| compound | symmetry | case | theory | remark | result | measured |
|---|---|---|---|---|---|---|
| filled skutterudite SrRu4Sb12 | - | - | r2SCAN | - | net magnetic moment 0.00 μB per atom | - |
| Fe5Al3B2 | P4/mbm | - | r2SCAN | - | net magnetic moment 0.00 μB per atom | - |
| Ti2CuN | Cmcm | (150)-oriented surface | r2SCAN | - | work function 3.58 eV | - |
| Ca4V2O9 | P-3c1 | - | DD-RSH-CAM | - | theoretical band gap 5.16 eV | - |
| KCr3S5 | C2/m | - | r2SCAN | - | density 3.42 g/cm³; energy above competing phases -2 meV/atom; cohesive energy 4.08 eV/atom | - |
| ordered Sn0.25Ge0.25Si0.5 | I-42d | - | r2SCAN | - | formation energy 0.10 eV per atom | - |
| Ti2VMo2 | R-3m | (10-14)-oriented surface | PBEsol | - | work function 3.63 eV | - |
| Ag3InF7 | Cm | - | r2SCAN+rVV10 | - | bulk modulus 63 GPa | - |
| Ba6Ir | Pnma | - | r2SCAN | - | shear modulus 6 GPa; Young's modulus 14 GPa | - |
| MgV3O9 | C2/c | (11-2)-oriented surface | r2SCAN | - | adsorption energy of CO on a metal or metalloid ion -0.41 eV | - |
| VMo2O6 | Pmn21 | - | r2SCAN+U | - | shear modulus 98 GPa; Young's modulus 259 GPa | - |
| MnSnI4 | C2/m | (001)-oriented surface | r2SCAN+rVV10 | perhaps lowered by a distortion | surface energy 0.20 J/m² | - |
| FeTa2S6 | P1 | - | r2SCAN+U+rVV10 | - | theoretical least direct gap 0.49 eV | - |
| Sr2FeWO6 | P21/c | - | r2SCAN+U | - | volume 12.7 Å³ per atom | volume 12.57 Å³/atom (diffraction) |
| Ni5B2 | C2/c | (20-1)-oriented surface, treated as non-magnetic | RPBE | - | surface energy 2.09 J/m² | - |
| Ba2P2TeO9 | P-1 | - | HSE06 | - | theoretical band gap 5.16 eV | - |
| AgAlP2Se6 | C2 | - | r2SCAN+D4 | - | theoretical band gap 1.50 eV | AgAlP2Se6 (monoclinic): band gap 2.42 eV |
| ZnAlSbTe | Pmm2 | (010)-oriented surface | band alignment in G0W0 (on r2SCAN's bands) | from the mean of two faces 0.4 eV apart | ionisation energy by G0W0 at the most stable face 5.60 eV; electron affinity by G0W0 3.99 eV | - |
| Ca2Pd4As3 | I-4m2 | (114) surface | r2SCAN | - | surface energy 0.87 J/m² | - |
| ScW24Mo7 | Fm-3m | - | r2SCAN | - | volume 15.9 Å³ per atom | - |
| CuHgInTe3 | Cm | - | HSE06+D3 | - | net magnetic moment 0.00 μB per atom | - |
| Pt3Bi2Se2 | I213 | - | r2SCAN | - | density 12.09 g/cm³; energy above competing phases 22 meV/atom; cohesive energy 4.15 eV/atom; states at Fermi level 0.22 per eV per atom | - |
| Rb3Bi2I6Br3 | P21/c | - | r2SCAN+rVV10 | - | formation energy -1.16 eV per atom | - |
| NaAg7Cd4Ge4S16 | P1 | - | r2SCAN | - | volume 23.2 Å³ per atom | - |
| C49 HfSi2 | Cmcm | - | r2SCAN+rVV10 | - | bulk modulus 139 GPa | - |
| ErPt5Si | P4/mmm | - | r2SCAN | - | formation energy -1.04 eV per atom | - |
| K2CuP | Cmcm | (100)-oriented surface | r2SCAN+rVV10 | - | ionization potential 1.56 eV | - |
| CaEuN2 | C2/m | - | r2SCAN+rVV10 | - | formation energy -1.04 eV per atom | - |
| LaNiTeO6 | P312 | - | r2SCAN | the magnetic order is undecided | net magnetic moment 0.11 μB per atom | - |
| BeHgSi2P4 | I-4 | (100) surface | r2SCAN | - | ionization potential 5.43 eV | - |
| AgHg2 | I4/mmm | - | r2SCAN+rVV10 | with most of the surface rearranged | mean surface energy of the equilibrium shape 0.649 J/m²; share of the equilibrium shape on its main form of face 37 %; flatness of the equilibrium shape 1; elongation of the equilibrium shape 1.12; sphericity of the equilibrium shape 0.96; formation energy of a 5 nm particle 0.152 eV per atom | - |
| Mn2Pd6Cu | Immm | - | r2SCAN | - | density 10.30 g/cm³; energy above competing phases 31 meV/atom; cohesive energy 4.20 eV/atom; states at Fermi level 0.40 per eV per atom | - |